PBEsol predicts that KGdTe2 (R-3m) (+0.5% uniaxial strain along [1-100]) has a lattice parameter c of 24.23 Å, a volumetric mass density of 5.364 g/cc, an avg. NN distance rNN of 3.189 Å, a smallest first-neighbour distance of tellurium of 3.092 Å, a longest Te–X distance (X = first-shell neighbor) of 3.480 Å and a mean transverse strain ε_trans of -0.140 %. As measured, unstrained KGdTe2 (R-3m) has a = 4.497, c = 24.433 Å (diffraction).

HSE06 gives Cd4Mg3S2Se5 (R3m) (+2.4% biaxial strain in the (11-20) plane) a lattice parameter c of 68.76 Å, a volumetric mass density of 5.358 g/cc, a smallest first-neighbour distance of sulfur of 2.664 Å, a longest S–X distance (X = first-shell neighbor) of 2.850 Å and a strain perpendicular to the (11-20) plane of -1.669 %.

PBEsol predicts that CrFe5In2 (I4/mmm, no. 139) (remark: doubtful) has a lattice parameter c of 11.68 Å.

PBEsol predicts that rubidium hydrogen selenide (P2_1/m, no. 11) has a lattice parameter c of 7.044 Å, a volumetric mass density of 3.259 g/cc, an avg. NN distance rNN of 2.028 Å and a β angle of the conventional unit cell of 102.4 °.

PBEsol predicts that ordered Hf1.5Zr2.5Zn (Amm2, no. 38) (remark: doubtful) has a lattice parameter c of 20.29 Å.

r2SCAN gives Ti2Te3 (R-3, no. 148) (under biaxial strain of +3% in the (10-10) plane) a lattice parameter c of 19.58 Å, a volumetric mass density of 6.018 g/cc, an avg. NN distance rNN of 2.781 Å, a smallest first-neighbour distance of titanium of 2.770 Å, a longest Ti–X distance (X = first-shell neighbor) of 3.127 Å and a strain perpendicular to the (10-10) plane of -1.791 %.

r2SCAN predicts that La3Pt7Pd2 (R-3m, no. 166) (remark: doubtful) has a lattice parameter c of 27.02 Å.

r2SCAN predicts that triuranium silicide (I4/mcm, no. 140) (under biaxial strain of +1.6% in the (100) plane) has a lattice parameter c of 8.672 Å, a volumetric mass density of 15.92 g/cc, an avg. NN distance rNN of 2.874 Å, a smallest first-neighbour distance of uranium of 2.849 Å, a longest U–X distance (X = first-shell neighbor) of 3.218 Å and a strain perpendicular to the (100) plane of -0.903 %. As measured, unstrained U3Si (U3Si type, I4/mcm) has a = 6.03, c = 8.7 Å. As measured, unstrained U3Si (I4/mcm) has a density of 15.6 g/cm³.

HSE06+D3 gives cinnabar-type mercuric oxide (under biaxial strain of +1.5% in the (10-10) plane) a lattice parameter c of 8.984 Å, a volumetric mass density of 10.23 g/cc, an avg. NN distance rNN of 2.028 Å, a smallest first-neighbour distance of mercury of 2.028 Å, a longest Hg–X distance (X = first-shell neighbor) of 2.029 Å and a strain perpendicular to the (10-10) plane of -1.073 %. When unstrained HgO (P3121) is measured, a = 3.577, c = 8.681 Å (diffraction). When unstrained HgO (trigonal, P3121) is measured, the density is 11.14 g/cm³.

HSE06 gives Li10SiP2Se12 (P4_2mc, no. 105) (ε_[100] = -1%, uniaxial) a lattice parameter c of 13.29 Å, a volumetric mass density of 3.286 g/cc, an avg. NN distance rNN of 2.351 Å, a smallest first-neighbour distance of phosphorus of 2.188 Å, a longest P–X distance (X = first-shell neighbor) of 2.217 Å and a mean transverse strain ε_trans of 0.326 %.

r2SCAN gives Sc3FeGa3Ge2 (P-62m, no. 189) (under biaxial strain of -2% in the (10-10) plane) a lattice parameter c of 3.880 Å, a volumetric mass density of 6.128 g/cc, an avg. NN distance rNN of 2.555 Å, a smallest first-neighbour distance of gallium of 2.467 Å, a longest Ga–X distance (X = first-shell neighbor) of 2.699 Å and a strain perpendicular to the (10-10) plane of 1.368 %.

PBEsol predicts that zircon-type gadolinium vanadate (under biaxial strain of -1.5% in the (100) plane) has a lattice parameter c of 6.205 Å, a volumetric mass density of 5.675 g/cc, an avg. NN distance rNN of 1.801 Å, a smallest first-neighbour distance of gadolinium of 2.285 Å, a longest Gd–X distance (X = first-shell neighbor) of 2.429 Å and a strain perpendicular to the (100) plane of 0.848 %. Measurements on unstrained GdVO4 (zircon type, I41/amd) find a = 7.211, c = 6.35 Å (X-ray diffraction). Measurements on unstrained GdVO4 (zircon, I41/amd) find a density of 5.48 g/cm³ (single crystal).

r2SCAN gives ScNbRuIn (P4mm, no. 99) (ε_[100] = +1.6%, uniaxial) a lattice parameter c of 7.804 Å, a volumetric mass density of 7.802 g/cc, an avg. NN distance rNN of 2.809 Å, a smallest first-neighbour distance of niobium of 2.690 Å, a longest Nb–X distance (X = first-shell neighbor) of 2.690 Å and a mean transverse strain ε_trans of -0.463 %.

r2SCAN gives LaTlS2 (R-3m, no. 166) (P2/m ordering, 50% unlike pairs) a lattice parameter c of 21.11 Å, a volumetric mass density of 5.749 g/cc and an avg. NN distance rNN of 3.004 Å.